DFT results

r2SCAN+D3(BJ) run on Rb2PN5 [Fmmm] finished: maximum phonon frequency at Γ (simulation cell) = 2087 cm-1, ΔE_mix vs. I4/mcm RbN3 and I4/mcm RbP3 = 82.37 meV atom⁻¹
DFT-PBEsol run on ordered Mg0.2Zn0.8Se [I-4m2], -1.5% biaxial strain in the (001) plane (remark: without LO-TO splitting) finished: ω_max(Γ) = 342 cm-1
PET-OMat-S (machine-learned potential) run on rock-salt GaN [Fm-3m], +4.5% biaxial strain in the (110) plane, other dimensions held (remark: without LO-TO splitting) finished: ω_max(Γ) = 128 cm-1; vs observed: unstrained GaN (F-43m): highest zone-centre phonon = 552 cm⁻¹
DFT (r2SCAN) run on In2Ga3AlP2As4 [P1] finished: effective mass of electrons = 0.10 mₑ
WC run on VRu2Si [Fm-3m], at 5 GPa (remark: not the ground state) finished: calculated energy band gap = 0.00 eV
hybrid DFT (HSE06) run on L21 ZrPd2Sn finished: calculated energy band gap = 0.00 eV
PET-OMat-S (machine-learned potential) run on ZnBiS2I [C2/m] finished: lowest optical-branch frequency at the BZ center (negative for an imaginary mode) = -84.14 cm-1
DFT (r2SCAN) run on AuRhCuZn [F-43m] finished: calculated energy band gap = 0.00 eV